DFT results

Formula & Space group & Method & Remark & Formation energy [eV per atom] & measured \\
\hline
InCuBr3 & P21/c & DFT (PBEsol) & - & -0.58 & - \\
Pb$_2$AsPS$_6$ & C2/m & PET-MAD-S 1.6 (machine-learned potential) & - & -0.14 & - \\
WGeSi & C2/m & LAK & doubtful: it includes the strain energy of another functional's geometry & 0.02 & - \\
niobium titanium carbide (NbTi$_3$C$_4$) & R$\bar{3}$m & MACE-MPA-0 (machine-learned potential) & - & -0.81 & - \\
titanium niobium nitride (TiNbN$_2$) & P4/mmm & optB88-vdW & - & -1.50 & - \\
B2 YZn & Pm-3m & PET-OMAD-S (machine-learned potential) & - & -0.37 & formation enthalpy = -89.79 kJ/mol (powder, 298 K, zinc vapour pressure by dew point) \\
Sn$_2$GeSiO$_8$ & Cmm2 & DFT (PBE) & - & -1.77 & - \\
PtNiCuAl$_3$ intermetallic & P4mm & PET-OMat-S (machine-learned potential) & - & -0.60 & - \\